First-principles data

HSE06 run on CuGeInSe₄ (space group I-4), (001) plane strained biaxially by +2% finished: computed smallest valence-to-conduction band gap at the same k-point = 1.806 eV
PBEsol run on magnesium zinc oxide MgZn₃O₄ (space group P3m1) finished: directional harmonic mean hole mass ⟨1/mh*⟩⁻¹ = 0.780 m_e
rVV10 run on Ge₆Se₅Sn₂Te₃ (space group Pm) finished: volume per atom = 27.8 Å3/atom
PBE run on Al₄As₃P (space group P-43m) finished: enthalpy of formation = -0.52 eV atom⁻¹
PBE run on AgNi₂Sn intermetallic (space group Pmm2) finished: enthalpy of formation = 0.09 eV atom⁻¹
PBE run on magnesium zinc fluoride MgZnF₄ (space group Cmmm), +4.5% shear deformation between [010] and [001] finished: average nearest-neighbor distance = 2.020 Å, min. F–1NN distance = 2.011 Å, maximum first-shell F–neighbour separation r_max = 2.106 Å
PBEsol run on yttrium monoaluminate (space group R-3c) finished: directional harmonic mean hole mass ⟨1/mh*⟩⁻¹ = 0.935 m_e
r2SCAN run on Pb2SiSe4 (space group P21/c) finished: computed smallest valence-to-conduction band gap at the same k-point = 1.835 eV
PBE run on iron zinc silicide Fe₆ZnSi (space group P2/m) finished: electronic density of states near the Fermi level (within about 0.2 eV) = 0.631 states/eV per atom, spin polarisation of the electronic states near the Fermi level = -3.86 %, maximum local spin moment = 2.484 Bohr magnetons
vdW-DF-C09 run on AgIO₄ (space group I-42m), +1% biaxial strain in (001), no Poisson relaxation finished: E_strained − E_unstrained = 1.175 meV per atom, half-trace of the in-plane stress tensor (compression negative) = 1.193 GPa
B3LYP run on tetragonal calcium titanium trioxide (space group I4/mcm) finished: computed Eg = 4.19 eV; vs measured: CaTiO3 (Pnma): band gap 3.51 eV (powder, 295 K, UV-vis)
PBEsol run on barium strontium titanium oxide BaSr₂Ti₃O₉ (space group P-3m1) finished: volume per atom = 12.1 Å3/atom
MACE-MPA-0 (machine-learned potential) run on titanium tantalum niobium carbide TiTaNbC₃ (space group I4mm), uniaxial strain ε = +0.5% along [110] finished: E_strained − E_unstrained = 0.518 meV per atom, stress along the uniaxial loading direction (positive for tension) = 3.010 GPa
PBEsol run on gallium aluminum phosphide GaAlP₂ (space group P3m1) finished: volume per atom = 20.3 Å3/atom
PBEsol run on Ge2Bi2Te5 (space group Cm) finished: min. Ge–1NN distance = 2.739 Å, maximum first-shell Ge–neighbour separation r_max = 3.252 Å
PW91 run on wurtzite GeSi (space group P6₃mc), uniaxial strain ε = -1.5% along [11-20] finished: min. optical phonon freq. at Γ (imag. as negative) = 69.43 1/cm
HSE06 run on cubic PbTiO3 (space group Pm-3m), at 2.5 GPa finished: computed smallest valence-to-conduction band gap at the same k-point = 2.685 eV
PBE+D3(BJ) run on SSe₃TaW (space group P3m1), (0001) plane strained biaxially by +0.75% finished: lattice parameter along the a axis = 3.349 Å, unit-cell parameter c = 12.49 Å, calculated density = 8.675 g/cm³, average nearest-neighbor distance = 2.527 Å, min. Se–1NN distance = 2.548 Å, maximum first-shell Se–neighbour separation r_max = 2.594 Å
PBEsol run on GePb₂Se₃ (space group P-3m1), +3.6% shear deformation between [0001] and [1-100] finished: E_strained − E_unstrained = 5.463 meV per atom, τ = 1.843 GPa
PBEsol run on InGaAlP3 (space group C2221) finished: calculated density = 3.851 g/cm³, average nearest-neighbor distance = 2.397 Å, lattice parameter along the a axis = 5.584 Å, b-axis lattice constant = 16.84 Å, unit-cell parameter c = 5.586 Å
PBEsol run on Al₂PSb (space group R3m), (10-10) plane strained biaxially by -0.5% finished: unit-cell parameter c = 20.14 Å, calculated density = 3.507 g/cm³, average nearest-neighbor distance = 2.443 Å, min. Sb–1NN distance = 2.585 Å, maximum first-shell Sb–neighbour separation r_max = 2.648 Å, lattice strain perpendicular to the (10-10) planes = 0.350 %
PBE run on CaAgAs (space group P-62m), -0.8% biaxial strain in the (0001) plane finished: E_strained − E_unstrained = 1.056 meV per atom, half-trace of the in-plane stress tensor (compression negative) = -0.942 GPa
r2SCAN+rVV10 run on hafnium zirconium titanium sulfide Hf₂ZrTi₂S₁₀, two-dimensional structure finished: E_vac − E_CBM = 5.53 eV
revTPSS run on barium calcium zinc sulfide BaCa₇Zn₄S₁₂ (space group Pm) finished: directional harmonic mean hole mass ⟨1/mh*⟩⁻¹ = 0.734 m_e